First-principles data

DFT-r2SCAN predicts that Mn3RbO6 (Cm) has a largest atomic moment of 3.16 μB, a magnetisation of 0.00 T and a lead of parallel spins over the best other order of -42 meV per magnetic atom.

r²SCAN+rVV10 predicts that N2H4S6Cl8 (C2) has a volume of 21.8 Å³/atom.

DFT-r2SCAN gives RuV2Nb (Fm-3m) a volume of 14.2 Å³/atom.

DFT-PBE predicts that MoS2 (P-3m1) has a net moment of 0.00 μB/atom.

r²SCAN+U gives InMn2SbO6 (R3) an energy of formation of -1.91 eV/atom.

PBEsol, at 300 K with vibrations gives PbLu2Se4 (Cmc21) a volume at 300 K with vibrations by PBEsol of 26.21 Å³ per atom.

DFT-r2SCAN gives InZrRh2 (Fm-3m) (spin-restricted) a volume of 16.9 Å³/atom.

the Hubbard-I limit (on PBEsol, with multiplets scaled to measurement) gives Ni4YbP2 (P42/mnm) a f ion's valence in the Hubbard-I limit of 3 and an energy to bring an electron from the filled bands into the f shell, in the Hubbard-I limit of 0.8 eV.

rev-vdW-DF2 predicts that Si2O3BrCl (P1) has an energy of formation of -2.20 eV/atom.

DFT-r2SCAN predicts that SnGe2As2 (P-3m1) has a density of 5.15 g/cm³, an energy above competing phases of 47 meV/atom, a cohesive energy of 3.36 eV/atom and a states at Fermi level of 0.008 per eV per atom.

PBEsol against the same mixture predicts that HgB2S4 (I-4) (compare: mixture) has an energy in PBEsol above the mixture of its competing phases of -17 meV per atom.

DFT-PBE gives HgRb2O2 (I4/mmm) an energy of formation of -1.04 eV/atom.